Calculated properties

In the lab, unstrained BaMnSb2 (I4/mmm) shows a = 4.53, c = 24.34 Å (diffraction). At the DFT-PBE level, BaMnSb₂ (barium manganese antimonide) in #139 (-0.75% axial strain in the [110] direction) shows a cell length a of 4.452 angstrom, a unit-cell parameter c of 24.70 angstrom, a mass per unit volume of 5.912 g/cc, an average distance from each atom to its closest neighbor of 3.048 angstrom, a distance from manganese to the closest atom in its first coordination shell of 2.734 angstrom and a maximum first-shell Mn–neighbour separation r_max of 2.734 angstrom.

According to DFT-r2SCAN, the Mo-Ru compound MoRu in #123 has a volume of 14.6 Å³/atom.

According to DFT-PBE, BaCaZr₂O₆ (barium calcium zirconium oxide) in #44 (-0.75% axial strain in the [100] direction) has an E_strained − E_unstrained of 0.581 meV atom⁻¹ and a σ_uniaxial (tensile > 0) of -1.574 GPa.

According to PBE+D3(BJ), HfZrS2Se2 in Pm (+1.6% uniaxial strain along [010]) has a calculated minimum vertical band gap of 0.630 eV.

At the DFT-PBEsol level, Zr₂Hf₂CN₃ in #160 shows a cell length a of 3.219 angstrom, a unit-cell parameter c of 31.58 angstrom, a mass per unit volume of 10.43 g/cc, an average distance from each atom to its closest neighbor of 2.258 angstrom, a distance from hafnium to the closest atom in its first coordination shell of 2.231 angstrom and a maximum first-shell Hf–neighbour separation r_max of 2.307 angstrom.

In the lab, NbSi2 (P6222) shows a formation enthalpy of -138 kJ/mol (298 K). At the MACE-MPA-0 (machine-learned potential) level, C11b NbSi₂ in #139 shows a formation enthalpy of -0.47 eV/atom.

According to DFT-r2SCAN, KScPb₂O₆ (potassium scandium lead oxide) in #38 (remark: doubtful) has a density of states N(E) averaged over approximately EF ± 0.2 eV of 0.069 states/eV per atom.

At the DFT-PBE level, double perovskite NbLuBa₂O₆ shows a G_Hill of 87.63 GPa, a Young's modulus (Voigt–Reuss–Hill average) of 218.1 GPa, an elastic stiffness constant C11 of 277.6 GPa, an elastic stiffness constant C12 of 74.40 GPa and an elastic stiffness constant C44 of 79.38 GPa.

At the PET-MAD-S 1.6 (machine-learned potential) level, HfW₂MoN₄ (hafnium tungsten molybdenum nitride) in #164 ((11-20) biaxial strain, ε = +2.4%) shows an E_strained − E_unstrained of 21.74 meV atom⁻¹ and a ⟨σ∥⟩ (tension positive) of 14.08 GPa.

At the DFT (LDA) level, Zn₆WO₈ (zinc tungsten oxide) in #225 (at 8 gigapascals) shows a cell length a of 8.406 angstrom, a mass per unit volume of 7.873 g/cc, an average distance from each atom to its closest neighbor of 2.046 angstrom, a distance from zinc to the closest atom in its first coordination shell of 2.102 angstrom, a maximum first-shell Zn–neighbour separation r_max of 2.105 angstrom and a relative change in volume ΔV/V0 of -5.081 %.

According to DFT (LDA), the Ta-Ru-Fe compound Ta₂RuFe in #123 (lattice fixed to that of V₂RuFe) has a density of states N(E) averaged over approximately EF ± 0.2 eV of 0.934 states/eV per atom, a Fermi-surface average of vF of 3.540 10⁵ m/s, a spin polarisation near the Fermi level of 21.21 % and a largest atomic spin magnetic moment of 0.851 μ_B.

Experimentally, PbBaO3 (phase not stated) has a Debye temperature of 166 K (oxygen-deficient, n-type). At the DFT-PBEsol level, cubic PbBaO₃ in #221 shows a polycrystalline P-wave velocity of 4.928 km s⁻¹, a transverse sound velocity vt of the polycrystalline aggregate of 2.820 km s⁻¹ and a Debye characteristic temperature from elastic data of 372.3 K.

According to DFT-PBEsol, Hf₃GeO₈ in #25 (at 12 gigapascals) (remark: doubtful) has a hole effective mass mh* harmonically averaged over directions of 1.553 m_0.

In experiments on unstrained GaN (P63mc), the volume is 11.52 Å³/atom (diffraction). At the GFN1-xTB (tight binding) level, wurtzite GaN in #186 (+1% axial strain in the [0001] direction) shows a volume of 13.0 Å³/atom.

At the DFT-PBE level, V₂CO in #123 (lattice fixed to that of V₂CN) shows an average distance from each atom to its closest neighbor of 2.068 angstrom and a ⟨d⟩ from the O site to its 6 NNs of 2.069 angstrom.

At the MACE-MPA-0 (machine-learned potential) level, ordered Ga₀.₅Al₀.₅N in #59 shows a volume of 9.1 Å³/atom.